rSCAN gives a neutral vacancy on the lanthanum sublattice (VLa) in tetragonal La1 Mn1 Si1 (space group P4/nmm, no. 129) (24-atom supercell) a density of states within about 0.4 eV of the Fermi level of 0.766 states/eV per atom, a spin polarisation near the Fermi level of -24.77 %, a net spin moment of the cell of 26.31 μB and a largest spin moment on one atom of 3.426 μB. SevenNet-l3i5 (machine-learned potential) gives a (11-20)-oriented surface of rhombohedral Ga4 In1 Sb5 (space group R3m, no. 160) (4.5 Å thick layer) a surface energy of 0.3 J/m2. PBE0@PBE predicts that the (010) surface of YTaO4 (space group P2/c) (16.1 Å film) has a computed band gap of 6.9 eV. In experiments on YTaO4 (P2/c), the optical gap is 5.1 eV (at an unstated temperature, from absorption and luminescence, on a powder). r²SCAN predicts that a sheet of WMoSe3Te (remark: doubtful) has an ionization energy of 5.5 eV. GGA-PBE predicts that Fe3Ge (space group Pm-3m) has a density of states within about 0.2 eV of the Fermi level of 0.731 states/eV per atom, a mean Fermi velocity of 2.570 10⁵ m/s, a spin polarisation near the Fermi level of -53.67 % and a largest spin moment on one atom of 2.193 μB. In the lab, it shows an ordered moment of 2.2 μB (for Fe, by magnetisation measurements). rigid-ion Morse (force field) predicts that the (11-20) surface of MgZn2O3 (space group P3m1) (6.4 Å film) has a surface energy of 1.3 J/m2. GGA-PBE gives a free-standing 2D crystal of Mo1 Se2 (at an in-plane biaxial strain of +0.5%) a computed widest gap near the Fermi level of 1.546 eV and a computed gap between filled and empty levels of 1.546 eV. LDA predicts that a (010)-oriented surface of monoclinic Ge5 S1 Se2 Te2 (space group Cm, no. 8) (8.0 Å thick layer) has a computed band gap of 0.7 eV. WC gives a (100)-oriented surface of tetragonal Mn1 P1 V1 (space group P4/nmm, no. 129) (8.7 Å thick layer) (remark: doubtful) a net magnetic moment of 0.5 μB/atom. GGA-PBE predicts that a (100)-oriented surface of orthorhombic O4 Si1 Ti1 (space group Cmmm, no. 65) (12.6 Å thick layer) has a computed smallest direct gap of 1.393 eV. GGA-PBE gives a (010)-oriented surface of monoclinic Mo2 Ti1 (space group P21/m, no. 11) (11.0 Å thick layer) a density of states within about 0.2 eV of the Fermi level of 1.004 states/eV per atom. PBE+D4 gives a (11-20)-oriented surface of CuPt-ordered In2PAs (6.3 Å thick layer) an electron affinity of 4.5 eV. PET-OMAD-S (machine-learned potential) gives neutral antisite arsenic on the germanium sublattice (AsGe) (next to 6 Ge) in cubic As3 Ge5 (space group Pm-3m, no. 221) (32-site supercell, μ_Ge at the Ge-rich limit) a formation energy of -0.5 eV. GGA-PBE predicts that a neutral vacancy on the arsenic sublattice (VAs) (next to 1 Al and 3 Ga) in CuPt-ordered GaAlAs2 (28-atom supercell) has a mean outward shift of the defect site's first shell of neighbours of -0.207 Å and a largest shift of a host atom of 0.383 Å. GGA-PBE predicts that tetragonal Al1 As2 B1 (space group P-4m2, no. 115) (remark: doubtful: the cell and its end members may not have kept one structure) has an energy of mixing from BAs and AlAs in the F-43m structure of 215.4 meV/atom. PET-OMat-S (machine-learned potential) gives NbTi (space group Cmmm) a formation energy of 0.0 eV/atom.